{"formula": "tetragonal Pt5Ni4Ag", "sg": "P4/mmm, tetragonal", "xc": "BEEF-vdW", "net magnetization [μ_B/atom]": 0.42}
{"formula": "CrFe", "sg": "Pmma", "expt.": "Fe0.5Cr0.5 (alloy, Im-3m): saturation moment per atom 0.93 μB (saturation magnetisation at 0 K)", "xc": "GGA-PBEsol", "net magnetization [μ_B/atom]": 0.07}
{"formula": "rhombohedral MgNiC2O6", "sg": "R-3, rhombohedral", "xc": "PBEsol+SOC", "net magnetization [μ_B/atom]": 0.20}
{"formula": "Ti3Co5Al4", "sg": "Pmm2", "case": "+4.5% biaxial strain in the (010) plane", "xc": "AM05", "net magnetization [μ_B/atom]": 0.01}